First-principles data

BaCrO₄ (I4₁/amd) | HSE06 hybrid DFT | calculated Eg 4.05 eV; vs experiment: BaCrO4 (Pnma): band gap = 2.6 eV
Y3RhPd2InSn2 (Amm2), (110) surface, 3.6 Å film | r2SCAN meta-GGA | surface energy per unit area 1.25 J/m^2
BaRh₂Zn₂ (I4/mmm), strontium incorporated on the barium sublattice (Sr_Ba), 1 in 5 | r2SCAN meta-GGA | a-axis length 4.504 Å | unit-cell edge length c 9.945 Å | ⟨dNN⟩ (dopant site, 18-fold coordination) 3.385 Å | relative change in volume per atom -1.408 %
Ag₂CuInS₄ (I-4), (100) facet, 14.0 Å film | DFT (PBEsol) | DOS near EF (about ±0.2 eV) 0.496 states/eV per atom
Ca2Pd3Sn2 (R3m), Na substituting for Ca (11-fold site), 25% Na | DFT-LDA | DOS near EF (about ±0.4 eV) 0.486 states/eV per atom
Rh3Ni2Pt2 (Cmcm) | DFT (PBEsol) | DOS near EF (about ±0.4 eV) 1.550 states/eV per atom | spin polarization near the Fermi level -8.37 % | largest atomic spin magnetic moment 0.639 μ_B | mixing energy relative to Rh₃Ni₄ and Rh₃Pt₄ in the I4/mmm structure -33.29 meV per atom
Nb₂VSe₄ (C2/m), (010) facet, 5.2 Å film | r2SCAN meta-GGA (remark: not the ground state; doubtful) | net magnetization 0.11 μB/atom
La3Rh2In3 (C2/m), (010) surface, 9.6 Å film | HSEsol | calculated Eg 0.00 eV
Cs₃RhF₆ (R-3), potassium incorporated on the cesium sublattice (K_Cs) (site 1 of 2), 1 in 9 | r2SCAN meta-GGA (remark: doubtful: it relaxed to a cell whose proportions differ from the given one's by over 8%) | ΔE_sub -0.52 eV
ZrS₂ (P2₁/m) | HISS | calculated Eg 2.22 eV; vs experiment: ZrS2 (1T octahedral layered, P-3m1): band gap = 1.68 eV
Cs₂OsO₄ (I-42m) | DFT-LDA | c11 32.01 GPa | c12 16.70 GPa | c13 14.64 GPa | c33 21.14 GPa | c44 0.11 GPa | maximum zone-centre vibrational frequency of the computational cell 899.4 cm⁻¹
ScNiZnAl (Imm2) | PET-OMat-S (machine-learned potential) | K0 109 GPa
InGaAl₂O₆ (R3m), silicon incorporated on the indium sublattice (Si_In), 1 in 4 | r2SCAN+rVV10 | calculated widest DOS gap near the Fermi level EF 2.970 eV | calculated highest occupied to lowest unoccupied eigenvalue gap 0.000 eV
TiHg (P4/mmm) | HSE06 hybrid DFT | DOS near EF (about ±0.2 eV) 0.490 states/eV per atom | spin polarization near the Fermi level 16.48 % | largest atomic spin magnetic moment 1.049 μ_B
WZ AsGa, substitutional bromine impurity at the arsenic site, 1 out of 24 | PET-OMat-S (machine-learned potential) | ΔE_sub 0.65 eV
Mg₆Pd₂Zn (P-3m1) | DFT (PBEsol) | lowest ω_opt(Γ) (< 0 if imaginary) 43.56 cm⁻¹
VSnSSe3 (Pm), sheet, 2 layers | r2SCAN meta-GGA (remark: doubtful: the cells may differ in a second way, such as a distortion that only some of them made, so their differences needn't come from the stated change) | net magnetization 0.19 μB/atom
In₄PAs₂Sb (P-42m), neutral antisite antimony on the arsenic sublattice (Sb_As), 32-atom cell, from the pure elements | r2SCAN meta-GGA | E_f 0.38 eV
LaLu₅IrTe₂ (Amm2) | r2SCAN meta-GGA | cell volume per atom 26.2 Å³ per atom
AgTeCl₅F (I4mm) | r2SCAN meta-GGA (remark: doubtful: the cell and its end members may not have kept one structure) | mixing energy relative to AgTeF₆ and AgTeCl₆ in the Fm-3m structure 5.341 meV per atom
Hf₄TaNb₃N₈ (Pm), neutral antisite tantalum on the niobium sublattice (Ta_Nb) (site 3 of 3), 32-atom cell, from the pure elements | r2SCAN+SOC (remark: doubtful: it includes the strain energy of another functional's geometry) | E_f 0.16 eV
Sr2SiGeS6 (Fm-3m) | mBEEF | cell volume per atom 21.4 Å³ per atom
SrTiO₃ (R-3), (11-20) facet, 10.7 Å film | DFT (PBEsol) | calculated Eg 3.46 eV; vs experiment: bulk SrTiO3 (cubic perovskite, Pm-3m): band gap = 3.25 eV
BaIr₂Sn₂ (I4/mmm), neutral tin vacancy (V_Sn), 25-atom cell, from the pure elements | DFT (PBEsol) | E_f 2.76 eV
SnSi₁₃ (Imm2), boron incorporated on the silicon sublattice (B_Si) (site 1 of 7), 1 in 26 | DFT-LDA (remark: doubtful: it includes the strain energy of another functional's geometry) | ΔE_sub 0.79 eV
WPt₂ (Cmcm), (001) facet, 4.5 Å film | HSE03 (remark: doubtful: it includes the strain energy of another functional's geometry) | surface energy per unit area 2.10 J/m^2
Zr₆PdIn (I4/mmm), (100) facet, 11.0 Å film | HSE06 hybrid DFT (remark: doubtful: it includes the strain energy of another functional's geometry) | surface energy per unit area 1.61 J/m^2
V₂Al₃ (C2/m), neutral vanadium vacancy (Vac_V), 30-atom cell | DFT-LDA | DOS near EF (about ±0.4 eV) 0.609 states/eV per atom
Mg₅AgIn₄ (P4/mmm), neutral silver vacancy (V_Ag), 40-atom cell | DFT-LDA (remark: doubtful) | DOS near EF (about ±0.4 eV) 0.350 states/eV per atom
alpha-Si₃N₄, zinc incorporated on the silicon sublattice (Zn_Si) (site 1 of 2), 1 in 12 | BLYP+D3 (remark: doubtful: it includes the strain energy of another functional's geometry) | ΔE_sub 5.69 eV
AsP (P3m1), neutral As vacancy, 36-atom cell, As-rich | rVV10 | E_f 1.90 eV
ZrNb2MoS8 (P3m1), Bi substituting for Nb (site 1 of 2), 1 in 6 | rVV10 | ΔE_sub 4.00 eV